Simulation summary

| crystal | symmetry | system | functional | remark | result | expt. |
|---|---|---|---|---|---|---|
| MoTiCr2N4 | P2/m, monoclinic | - | WC | - | N(E) within ~0.2 eV of EF 0.494 states/eV per atom; spin polarization P close to the Fermi level 24.98 %; highest spin moment of any atom 2.373 μB | - |
| wurtzite ZnS | P6_3mc, hexagonal | -1% biaxial strain in the (0001) plane | DFT-PBE | - | computed band gap 2.10 eV | unstrained ZnS (2H, P63mc): band gap 3.91 eV (2 K, gap at Gamma) |
| In2AlP3 | P3m1 | - | WC | - | computed band gap 1.13 eV | - |
| KAgIn2Se4 | I-4 | at 4 GPa | SevenNet-l3i5 (machine-learned potential) | - | volume 26.3 Å³ per atom | - |
| Sb | I41/amd | - | DFT-r2SCAN | - | volume 29.1 Å³ per atom | Sb (R-3m): volume 29.96 Å³/atom (4 K, diffraction) |
| Hf2GeSiO8 | I-4 | -2.4% biaxial strain in the (110) plane | DFT-PBEsol | doubtful | direction-averaged hole mass mh (harmonic mean) 4.088 m_0; strain energy Es 14.54 meV per atom | - |
| Li2GeWO6 | R-3, rhombohedral | - | DFT-PBE | - | volume 9.8 Å³ per atom | - |
| Heusler MnCo2Si | Fm-3m, cubic | at 5 GPa | DFT-PBE | - | magnetic moment per atom 1.25 μ_B/atom | MnCo2Si (L2_1, Fm-3m) at ambient pressure: saturation moment per atom 1.24 μB |
| InSb3Te6 | - | sheet | PBEsol+D3 | doubtful | electron affinity χ 4.66 eV | - |
| AgGa2S4 | I4/mmm, tetragonal | - | PET-OMat-S (machine-learned potential) | - | volume 22.3 Å³ per atom | - |
| Si3Ge2Sn | P3m1 | +2.25% uniaxial strain along [1-100], other dimensions held | DFT-PBE | - | strain energy Es 4.312 meV per atom; σ_uniaxial (tensile > 0) 2.667 GPa | - |
| ordered Mg0.25Zn0.75Te | I-42m, tetragonal | +1.6% uniaxial strain along [110] | DFT-PBE | - | computed direct gap Eg,dir 1.452 eV | unstrained Mg0.25Zn0.75Te (alloy, F-43m): band gap 2.4 eV (UV-vis-NIR transmittance) |
| In3P2As | P3m1, trigonal | - | DFT (LDA) | - | lattice parameter along the a axis 4.172 angstrom; lattice constant c 10.22 angstrom; crystal density 5.189 g/cm³; average nearest-neighbor distance 2.539 angstrom | - |
| Co2S3O8 | C2/c, monoclinic | - | PBE+U | - | magnetic moment per atom 0.00 μ_B/atom | - |
| CrSSe | P2/m, monoclinic | - | TPSS | doubtful | N(E) within ~0.2 eV of EF 0.589 states/eV per atom | - |
| B1 SiC | - | - | revPBE | doubtful: it includes the strain energy of another functional's geometry | formation enthalpy 0.49 eV atom⁻¹ | SiC (β, cubic, F-43m): formation enthalpy -0.338 eV/atom (298 K) |
| rock salt HfC | Fm-3m, cubic | - | DFT-PBEsol | - | formation enthalpy -1.01 eV atom⁻¹ | formation enthalpy -208 kJ/mol (298 K) |
| BAl3As4 | Amm2, orthorhombic | Pm order | DFT-PBE | doubtful: it includes the strain energy of another functional's geometry | energy relative to the Amm2 ordering -0.004 meV per atom | - |
| ordered In0.5Al0.5P | P-4m2, tetragonal | - | DFT-PBE | - | volume 23.4 Å³ per atom | - |
| MnFeCoNi5 | P4/mmm | on the lattice of MnFePtNi5 | WC | - | computed band gap 0.00 eV | - |
| ordered Mg0.75Zn0.25O | Pm-3m, cubic | - | RPBE | - | volume 10.1 Å³ per atom | - |
| PbSnF2Cl2 | P4mm, tetragonal | - | PET-MAD-S 1.6 (machine-learned potential) | - | volume 20.0 Å³ per atom | - |
| hcp Ta | P63/mmc | - | DFT-PBEsol | - | N(E) within ~0.2 eV of EF 1.293 states/eV per atom; avg. Fermi velocity vF 4.909 10⁵ m/s | - |
| Fe2RhCo | Cmmm, orthorhombic | +1.5% biaxial strain in the (100) plane, other dimensions held | DFT-PBE | - | N(E) within ~0.2 eV of EF 0.830 states/eV per atom; spin polarization P close to the Fermi level -68.55 %; highest spin moment of any atom 3.034 μB | - |